First-principles data

With DFT (r2SCAN), we obtain for CaGeSb₂ [P4/mmm] an enthalpy of formation of -0.29 eV/atom.
With DFT (r2SCAN), we obtain for β-ThSi₂ a mean atomic volume of 20.4 Å³ per atom. When it is measured, the volume is 19.35 Å³/atom (diffraction).
Calculations on Pt₂GaAl₃ [P4̄m2] with r2SCAN+rVV10, from the optical spectrum yield an intraband plasma frequency of 7.83 eV.
Calculations on CdIn2Te3 [P3m1] with r2SCAN with spin-orbit coupling yield a valence-band-edge Rashba constant calculated with r²SCAN of 0.17 eV Å and a valley splitting at the valence band maximum (r2SCAN) of 0.000 meV.
With r2SCAN, for the best-conducting or the mean polarisation, we obtain for B2 YRh [Pm-3m] an energy ħω_pl of the lowest plasma resonance (highest-conductivity or mean polarisation) of 10.46 eV.
With r2SCAN+rVV10, we obtain for DyOCl [P4/nmm] (remark: 4f moments left out) a net spin moment of 0.00 μ_B/atom. Experiment gives DyOCl (P4/nmm) a saturation moment per atom of 3.067 μB (tetragonal PbFCl-type, single crystal, in a saturating field, along a, 2 K, magnetometry).
Calculations on BiSbTeS₂ [Pnma] with r2SCAN+rVV10 (remark: without LO-TO splitting) yield a top zone-centre optical mode of 304 cm⁻¹.
With a learned potential, which relaxed it where DFT didn't, we obtain for Ba₃Ge₂Te [Cmmm] a volume of the structure optimised with an ML potential alone of 37.04 Å³ per atom, an energy of formation from structural optimisation using only a machine-learning force field of -1.067 eV/atom and a MLIP E_hull (MLIP-relaxed structure) of 84 meV per atom.
Calculations on NaAuS₂ [Amm2] with DFT (r2SCAN) yield a mean atomic volume of 23.2 Å³ per atom.
Calculations on BiScKr2F6 [Fm-3m] with DFT (r2SCAN) yield an enthalpy of formation of -2.62 eV/atom.
With r2SCAN+rVV10, we obtain for Cs3PdF5 [P4/mbm] a mass density of 5.01 g cm⁻³, an energy above the convex hull of competing phases of -13 meV per atom and an atomisation energy per atom of 3.78 eV/atom.
With r2SCAN+rVV10, averaged at 300 K, we obtain for KSnP [P63mc] an average effective mass of holes of 0.50 m_0.
Calculations on BaPd₂P₂ [P4/mmm] with DFT-PBEsol yield an intrinsic resistivity at 300 K of 22.4 micro-ohm cm.
With G0W0 from r2SCAN (with r2SCAN's spin-orbit coupling added), we obtain for RbPbF3 [R3c] a calculated lowest direct G₀W₀ quasiparticle gap including SOC of 6.30 eV and a calculated difference between the direct and fundamental band gaps (G0W0+SOC) of 0.05 eV.
With r2SCAN with spin-orbit coupling, we obtain for CdIBr [Pmc21] a r²SCAN spin-splitting energy ΔE at the VBM of 38 meV, a valence-band-edge Rashba constant calculated with r²SCAN of 0.38 eV Å, a proportion of spin along one axis at the top of the valence band (r2SCAN meta-GGA) of 52 %, an overall uniaxial spin fraction at the valence band maximum in r²SCAN of 52 % and a conduction-band-edge spin splitting calculated with r²SCAN of 12 meV.
Calculations on CaPd₃H₂ [P4/mmm] with DFT (r2SCAN) yield a mean atomic volume of 12.2 Å³ per atom.
Calculations on RuPtIn₂Sn₂ [R3̄m] with DFT (r2SCAN) yield a net spin moment of 0.00 μ_B/atom.
Calculations on orthorhombic MgB₁₂C₂ with DFT (r2SCAN) yield a mean atomic volume of 7.2 Å³ per atom.
Calculations on KPt(CN)3 [C2] with DFT (r2SCAN) yield a net spin moment of 0.00 μ_B/atom.
With DFT (r2SCAN), we obtain for Y₂MgO₄ [Fd3̄m] a mass density of 4.41 g cm⁻³, an energy above the convex hull of competing phases of 189 meV per atom and an atomisation energy per atom of 6.47 eV/atom.
With DFT (r2SCAN), we obtain for Ruddlesden-Popper SrLa2Al2O7 [I4/mmm] a mass density of 6.09 g cm⁻³, an energy above the convex hull of competing phases of 5 meV per atom and an atomisation energy per atom of 6.57 eV/atom.
Calculations on Ca₂PbSb₂ [P3̄m1] with DFT (r2SCAN) yield a mass density of 5.29 g cm⁻³, an energy above the convex hull of competing phases of 107 meV per atom, an atomisation energy per atom of 3.19 eV/atom and a density of states at the Fermi level of 0.05 per eV per atom.
Calculations on Sc₂Cr₃O₁₂ [Pbcn] with DFT (r2SCAN) yield an enthalpy of formation of -2.42 eV/atom.
With r2SCAN, of the electrons alone, at long wavelengths, we obtain for double perovskite Ba₂YSbO₆ a birefringence δ of 0.000 and a refr. index of 1.990.
Calculations on BeP₈ [P3̄1m] with DFT (LDA) yield an absorption length at 30.4 nm (TDDFT) of 242.4 nm, an absorption length at 58.4 nm (TDDFT) of 20.2 nm, a TDDFT reflectance at 30.4 nm of 0.45 %, a TDDFT reflectance at 58.4 nm of 23.3 % and an absorption length ratio L_abs(30.4 nm)/L_abs(58.4 nm) of 12.0.
With r2SCAN+rVV10, we obtain for CdAlCl4 [P-1] a net spin moment of 0.00 μ_B/atom.
Calculations on RbCuH₂ [C2/c] with DFT (r2SCAN) yield a net spin moment of 0.00 μ_B/atom.
With G0W0 from r2SCAN, we obtain for Rb₂ScInF₆ [Fm3̄m] (start: r²SCAN) a lowest direct QP gap from one-shot GW starting from r2SCAN of 6.85 eV and a G₀W₀/r²SCAN gap difference Eg(direct) − Eg(fundamental) of 0.36 eV.
With DFT (r2SCAN), we obtain for Ba4AlSi3 [C2/m] a mass density of 4.12 g cm⁻³, an energy above the convex hull of competing phases of 20 meV per atom, an atomisation energy per atom of 3.68 eV/atom and a density of states at the Fermi level of 0.45 per eV per atom.
Calculations on Rb2SiH6 [Fm-3m] with DFT (r2SCAN) yield a calculated band gap Eg of 2.58 eV.
With DFT (r2SCAN), we obtain for GeSiO₄ [Cmcm] a net spin moment of 0.00 μ_B/atom.
Calculations on AuAlS₂ [R3̄m] with vdW-DF-cx yield an enthalpy of formation of -0.76 eV/atom.